trigonal strontium subnitride (P$\bar{3}$m1, No. 164) by optB86b-vdW → V/N 28.8 Å³/atom
orthorhombic K$_2$AsP (P2$_1$2$_1$2$_1$, No. 19) by r2SCAN+rVV10 → V/N 28.8 Å³/atom
cubic SrCaSn (F$\bar{4}$3m, No. 216) by r2SCAN meta-GGA → V/N 39.3 Å³/atom [expt.: SrCaSn (Pnma): volume 35.12 Å³/atom (diffraction)]
monoclinic diarsenic trisulfide (P2$_1$/c, No. 14) by HSE06+D3 → V/N 21.8 Å³/atom [expt.: volume 23.14 Å³/atom (diffraction)]
orthorhombic ScSbS$_3$ (Pnma, No. 62) by r2SCAN+D4 → V/N 23.1 Å³/atom
orthorhombic TiIr (Cmmm, No. 65) by r2SCAN meta-GGA → V/N 14.8 Å³/atom [expt.: TiIr (P4/mmm): volume 15.21 Å³/atom (diffraction)]
SrCu3Ge4O12 (Im-3) by r2SCAN+U → V/N 9.6 Å³/atom
monoclinic Ca$_2$Fe$_2$N$_3$ (C2/m, No. 12) by r2SCAN meta-GGA → V/N 13.2 Å³/atom
PdAgAu (I41/amd) by r2SCAN meta-GGA → V/N 16.5 Å³/atom
orthorhombic GaAsHBr (Pmn2$_1$, No. 31) by r2SCAN+rVV10 → V/N 22.7 Å³/atom
cubic CsFeO$_2$ (Fd$\bar{3}$m, No. 227) by r2SCAN+U → V/N 19.4 Å³/atom
trigonal Hf$_2$CI$_2$ (P$\bar{3}$m1, No. 164) by r2SCAN+D4 → V/N 22.6 Å³/atom